First-principles data

According to GGA-PBEsol, Ti2GeSi3 (P2/c) has a lattice parameter a of 4.814 Å, a b-axis lattice constant of 8.277 Å, a lattice parameter c of 4.914 Å, a mass density of 4.917 g/cm³, an average nearest-neighbor distance of 2.544 Å and a conventional unit cell angle β of 119.4 °. According to GGA-PBEsol, Zn2SnSiO6 (R3) (+0.8% biaxial strain in the (0001) plane) has a lattice parameter a of 5.118 Å, a lattice parameter c of 13.61 Å, a mass density of 6.027 g/cm³, an average nearest-neighbor distance of 1.882 Å, a min. O–1NN distance of 1.792 Å and a longest O–neighbour distance in the first coordination sphere of 2.045 Å. At the GGA-PBE level, Ni3Cu3Sn2 (R-3m) (at 8 GPa) shows a lattice parameter a of 4.179 Å, a lattice parameter c of 20.70 Å, a mass density of 9.613 g/cm³, an average nearest-neighbor distance of 2.548 Å, a min. Sn–1NN distance of 2.542 Å and a longest Sn–neighbour distance in the first coordination sphere of 2.996 Å. According to GGA-PBEsol, In2Ga5AlN8 (Cm) (+4.5% biaxial strain in the (100) plane) has a lattice parameter a of 21.50 Å, a b-axis lattice constant of 3.397 Å, a lattice parameter c of 5.909 Å, a mass density of 5.738 g/cm³, an average nearest-neighbor distance of 1.977 Å and a min. N–1NN distance of 1.919 Å. At the GGA-PBEsol level, RuCuAl2 (Cmmm) (-1.5% biaxial strain in the (100) plane) shows a lattice parameter a of 5.831 Å, a b-axis lattice constant of 23.68 Å, a lattice parameter c of 2.991 Å, a mass density of 7.031 g/cm³, an average nearest-neighbor distance of 2.541 Å and a min. Ru–1NN distance of 2.521 Å. At the GGA-PBEsol level, Co5Pd3 (Pm) (+1% biaxial strain in the (100) plane) shows a lattice parameter a of 4.465 Å, a b-axis lattice constant of 2.627 Å, a lattice parameter c of 8.383 Å, a mass density of 10.37 g/cm³, an average nearest-neighbor distance of 2.474 Å and a min. Pd–1NN distance of 2.542 Å. According to GGA-PBEsol, A15 V3Ga (Pm-3n) has a lattice parameter a of 4.723 Å, a mass density of 7.018 g/cm³, an average nearest-neighbor distance of 2.431 Å, a min. Ga–1NN distance of 2.640 Å and a longest Ga–neighbour distance in the first coordination sphere of 2.640 Å. Experiment gives V3Ga (Pm-3n) a = 4.816 Å (A15) and a density of 6.6 g/cm³ (A15 (Cr3Si type)). At the PBE+D3(BJ) level, MoReS3Se (P-6m2) shows a lattice parameter a of 3.138 Å, a lattice parameter c of 24.69 Å, a mass density of 7.213 g/cm³, an average nearest-neighbor distance of 2.418 Å, a min. S–1NN distance of 2.362 Å and a longest S–neighbour distance in the first coordination sphere of 2.399 Å. At the GGA-PBEsol level, Sc4YN5 (I4/mmm) (+1% uniaxial strain along [001]) shows a lattice parameter a of 3.226 Å, a lattice parameter c of 22.96 Å, a mass density of 4.709 g/cm³, an average nearest-neighbor distance of 2.227 Å, a min. N–1NN distance of 2.213 Å and a longest N–neighbour distance in the first coordination sphere of 2.411 Å. According to GGA-PBE, cristobalite-type BPO4 (I-4) (-1% uniaxial strain along [110]) has a lattice parameter a of 4.415 Å, a lattice parameter c of 6.732 Å, a mass density of 2.678 g/cm³, an average nearest-neighbor distance of 1.484 Å, a min. O–1NN distance of 1.473 Å and a longest O–neighbour distance in the first coordination sphere of 1.543 Å. As measured, unstrained BPO4 (H0_7, I-4) has a = 4.341, c = 6.653 Å. As measured, unstrained BPO4 (I-4) has a density of 2.81 g/cm³. According to rev-vdW-DF2, ZnPbS2 (P4mm) (at 4 GPa) has a lattice parameter a of 4.781 Å, a lattice parameter c of 3.674 Å, a mass density of 6.657 g/cm³, an average nearest-neighbor distance of 2.547 Å, a min. Pb–1NN distance of 3.015 Å and a longest Pb–neighbour distance in the first coordination sphere of 3.015 Å. At the GGA-PBE level, Mg4SnGeSi2N8 (P1) (+2.25% uniaxial strain along [100]) shows a lattice parameter a of 5.281 Å, a b-axis lattice constant of 5.525 Å, a lattice parameter c of 6.625 Å, a mass density of 3.924 g/cm³, an average nearest-neighbor distance of 1.883 Å and a min. Sn–1NN distance of 2.038 Å. According to GGA-PBE, B20 RuSi (+3% uniaxial strain along [111]) has a lattice parameter a of 4.761 Å, a mass density of 7.956 g/cm³, an average nearest-neighbor distance of 2.397 Å, a min. Ru–1NN distance of 2.387 Å, a longest Ru–neighbour distance in the first coordination sphere of 2.972 Å and a mean transverse strain ε_trans of -0.667 %. Experimentally, unstrained RuSi (FeSi type, P213) has a density of 8.25 g/cm³. Experimentally, unstrained RuSi (cubic, T^4, P213) has a = 4.7 Å. At the LDA level, Mn4Ni3Pd (Im-3m) (+1% biaxial strain in the (111) plane) shows a lattice parameter a of 5.746 Å, a mass density of 8.794 g/cm³, an average nearest-neighbor distance of 2.463 Å, a min. Ni–1NN distance of 2.463 Å, a longest Ni–neighbour distance in the first coordination sphere of 2.496 Å and a lattice strain Δd/d0 of the (111) planes of -0.495 %. At the GGA-PBEsol level, Na2Au2TeSe (P4mm) (at 1.5 GPa) shows a lattice parameter a of 4.281 Å, a lattice parameter c of 7.186 Å, a mass density of 8.150 g/cm³, an average nearest-neighbor distance of 2.872 Å, a min. Te–1NN distance of 2.845 Å and a longest Te–neighbour distance in the first coordination sphere of 3.081 Å. At the GGA-PBEsol level, FePtNi6 (P4/mmm) (+0.5% biaxial strain in the (110) plane) shows a lattice parameter a of 3.552 Å, a lattice parameter c of 7.108 Å, a mass density of 11.17 g/cm³, an average nearest-neighbor distance of 2.469 Å, a min. Ni–1NN distance of 2.459 Å and a longest Ni–neighbour distance in the first coordination sphere of 2.567 Å. According to GGA-PBEsol, Al8C3Sn3 (C2/m) has a lattice parameter a of 21.89 Å, a b-axis lattice constant of 3.258 Å, a lattice parameter c of 7.129 Å, a mass density of 4.163 g/cm³, an average nearest-neighbor distance of 2.151 Å and a conventional unit cell angle β of 107.5 °. According to GGA-PBE, TeMoO6 (P4/mmm) has a lattice parameter a of 5.390 Å, a lattice parameter c of 3.812 Å, a mass density of 4.790 g/cm³ and an average nearest-neighbor distance of 1.901 Å. According to GGA-PBE, andalusite (Al2SiO5) has a lattice parameter a of 7.877 Å, a b-axis lattice constant of 7.980 Å, a lattice parameter c of 5.613 Å, a mass density of 3.050 g/cm³, an average nearest-neighbor distance of 1.717 Å and a min. O–1NN distance of 1.636 Å. When Al2SiO5 (Pnnm) is measured, a = 7.799, b = 7.905, c = 5.559 Å (295 K, diffraction, on the paper's own axes) and the density is 3.16 g/cm³ (andalusite, specific gravity of mineral). According to GGA-PBEsol, Co2IrPd2Si5 (P4mm) (at 3 GPa) has a lattice parameter a of 2.833 Å, a lattice parameter c of 15.13 Å, a mass density of 9.074 g/cm³, an average nearest-neighbor distance of 2.458 Å, a min. Pd–1NN distance of 2.588 Å and a longest Pd–neighbour distance in the first coordination sphere of 3.071 Å. At the GGA-PBE level, Sc5InN6 (C2/m) (+1% biaxial strain in the (001) plane) shows a lattice parameter a of 16.84 Å, a b-axis lattice constant of 3.256 Å, a lattice parameter c of 5.552 Å, a mass density of 4.907 g/cm³, an average nearest-neighbor distance of 2.245 Å and a min. In–1NN distance of 2.322 Å. At the GGA-PBE level, ScTaO4 (Cmmm) (-1.2% biaxial strain in the (001) plane) shows a lattice parameter a of 6.639 Å, a b-axis lattice constant of 6.857 Å, a lattice parameter c of 3.159 Å, a mass density of 6.694 g/cm³, an average nearest-neighbor distance of 2.005 Å and a min. O–1NN distance of 1.959 Å. According to r2SCAN+rVV10, TiBiI (P3m1) (at 1 GPa) has a lattice parameter a of 3.581 Å, a lattice parameter c of 7.416 Å, a mass density of 7.739 g/cm³, an average nearest-neighbor distance of 2.817 Å and a mean Bi-site bond distance (CN = 3) of 2.960 Å. At the GGA-PBE level, ZnIn2PbO6 (P-6m2) shows a lattice parameter a of 3.657 Å, a lattice parameter c of 11.86 Å, a mass density of 7.232 g/cm³ and an average nearest-neighbor distance of 2.097 Å.